r²SCAN predicts that HfNiBe in Cmcm has a cell volume per atom of 13 Å^3/atom.
r²SCAN gives GdU2O6F in Aem2 a cell volume per atom of 12 Å^3/atom.
r²SCAN predicts that zinc-blende GaAs in F-43m has a cell volume per atom of 23 Å^3/atom. In experiments on GaAs (F-43m), the volume is 22.59 Å³/atom (diffraction).
r²SCAN predicts that Mg2VPt3 in P4/mmm has a cell volume per atom of 15 Å^3/atom.
r²SCAN predicts that Sr3Ni2O5F2 in I4/mmm has a cell volume per atom of 13 Å^3/atom.
r2SCAN+rVV10 predicts that Cu$_2$S$_5$ (copper sulfide) in P2$_1$ has a cell volume per atom of 20 Å^3/atom.
r²SCAN gives Cu$_2$FeSnS$_4$ (copper iron tin sulfide) in Pmn2$_1$ a cell volume per atom of 20 Å^3/atom. Experiment gives Cu2FeSnS4 (P-42m) a volume of 19.84 Å³/atom (diffraction).
r2SCAN+rVV10 predicts that TiOBr in Pmmn has a cell volume per atom of 19 Å^3/atom. As measured, TiOBr (Pmmn) has a volume of 18.77 Å³/atom (diffraction).
r2SCAN+rVV10 predicts that BaIn$_2$Te$_4$ (barium indium telluride) in I422 has a cell volume per atom of 37 Å^3/atom.
PBE predicts that Tc2OsC in P-6m2 has a cell volume per atom of 12 Å^3/atom.
r²SCAN gives HoPaO$_4$ (holmium protactinium oxide) in P4/mmm a cell volume per atom of 13 Å^3/atom.
r2SCANh gives Lu$_3$TaO$_7$ (lutetium tantalum oxide) in P2$_1$/c a cell volume per atom of 13 Å^3/atom.
r²SCAN gives chalcopyrite AgFeSe$_2$ a cell volume per atom of 24 Å^3/atom.
r²SCAN gives AgPb2SbTe4 in P4/mmm a cell volume per atom of 32 Å^3/atom.
r2SCAN+rVV10 predicts that O1-NiO$_2$ in P$\bar{3}$m1 has a cell volume per atom of 10 Å^3/atom.
r²SCAN gives NaCo4O8 in I4/m a cell volume per atom of 9 Å^3/atom.
r2SCAN+rVV10 gives Ti2CO2 in P-3m1 a cell volume per atom of 11 Å^3/atom.
r²SCAN gives Rb$_2$OsO$_4$ (rubidium osmium oxide) in I4/mmm a cell volume per atom of 15 Å^3/atom.
r²SCAN gives MnCrTe$_2$ (manganese chromium telluride) in P$\bar{3}$m1 a cell volume per atom of 24 Å^3/atom.
r2SCAN+U+rVV10 gives Ba$_2$Mn$_2$O$_5$ (barium manganese oxide) in Pbam a cell volume per atom of 14 Å^3/atom.
r²SCAN predicts that V6Ge2C in C2/m has a cell volume per atom of 13 Å^3/atom.
r2SCAN+U predicts that Mn$_2$Fe$_3$VO$_8$ (manganese iron vanadium oxide) in C2/m has a cell volume per atom of 14 Å^3/atom.
r2SCAN+rVV10 predicts that Cd$_3$GaSb$_3$ (cadmium gallium antimonide) in P2$_1$ has a cell volume per atom of 30 Å^3/atom.
r²SCAN gives NpO3 in R-3m a cell volume per atom of 10 Å^3/atom.
r2SCAN+rVV10 gives La(CN$_2$)I in P2$_1$/m a cell volume per atom of 23 Å^3/atom.
PBE gives Sb4Te3 in R-3m a cell volume per atom of 33 Å^3/atom.
r²SCAN gives CrIrSi (chromium iridium silicide) in Pnma a cell volume per atom of 14 Å^3/atom.
r2SCAN+D4 predicts that HfONH in I4/m has a cell volume per atom of 12 Å^3/atom.
HSE06 gives LiAl(CO3)2 in R-3 a cell volume per atom of 9 Å^3/atom.
r²SCAN predicts that LaMnNi$_4$ intermetallic in P6$_3$/mmc has a cell volume per atom of 15 Å^3/atom.
PBE predicts that U$_2$SbN$_2$ in I4/mmm has a cell volume per atom of 18 Å^3/atom. Experimentally, U2SbN2 (I4/mmm) has a volume of 18.70 Å³/atom (diffraction).
PBE gives cubic double perovskite barium ferromolybdate a cell volume per atom of 13 Å^3/atom. In the lab, Ba2FeMoO6 (Fm-3m) shows a volume of 13.13 Å³/atom (diffraction).